Computed values

When brucite MgH2O2 is calculated with PET-MAD-S 1.6+D3(BJ) (machine-learned potential), the volume is 7.8 Å³ per atom. As measured, it has a volume of 8.15 Å³/atom (diffraction).